DFT results

PBEsol+U gives Bi2Fe4O9 [Pbam] (remark: without LO-TO splitting) a highest zone-center phonon frequency of 811 cm-1. In experiments on it, the highest zone-centre phonon is 812 cm⁻¹ (FTIR powder absorption).

r2SCAN predicts that B4CO4 [I-4] (remark: without LO-TO splitting) has a highest zone-center phonon frequency of 1174 cm-1.

r2SCAN+U gives Ca2MnO4 [Cmce] (remark: without LO-TO splitting) a highest zone-center phonon frequency of 838 cm-1.

r2SCAN gives Sr2Bi2O5 (strontium bismuth oxide) [P21/c] (remark: without LO-TO splitting) a highest zone-center phonon frequency of 607 cm-1.

r2SCAN predicts that ScSnO2F [P4mm] (remark: without LO-TO splitting) has a highest zone-center phonon frequency of 530 cm-1.

r2SCAN gives K4UO5 (potassium uranium oxide) [P-1] (remark: has imaginary modes; without LO-TO splitting) a highest zone-center phonon frequency of 671 cm-1.

r2SCAN gives VN (vanadium nitride) [I41md] (remark: without LO-TO splitting) a highest zone-center phonon frequency of 687 cm-1.

r2SCAN predicts that Ba3Sc2Ge4O14 [C2] (remark: without LO-TO splitting) has a highest zone-center phonon frequency of 830 cm-1.

r2SCAN predicts that MnGeN2 [Pna21] (remark: without LO-TO splitting) has a highest zone-center phonon frequency of 770 cm-1.

r2SCAN predicts that La2B4O9 [P-1] (remark: without LO-TO splitting) has a highest zone-center phonon frequency of 1347 cm-1.

r2SCAN+U gives Rb3CrF7 (rubidium chromium fluoride) [P4/mbm] (remark: has imaginary modes; without LO-TO splitting) a highest zone-center phonon frequency of 646 cm-1.

r2SCAN predicts that Nb2Se [C2/m] (remark: without LO-TO splitting) has a highest zone-center phonon frequency of 252 cm-1.